First-principles data

When Pd2In3 (P-3m1) is measured, the formation enthalpy is -276.2 kJ/mol (powder, 320 K, liquid-tin solution calorimetry). When Pd₂In₃ in P6₃/mmc is calculated with rMS-RPBEl, the E_f is -0.4 eV atom⁻¹.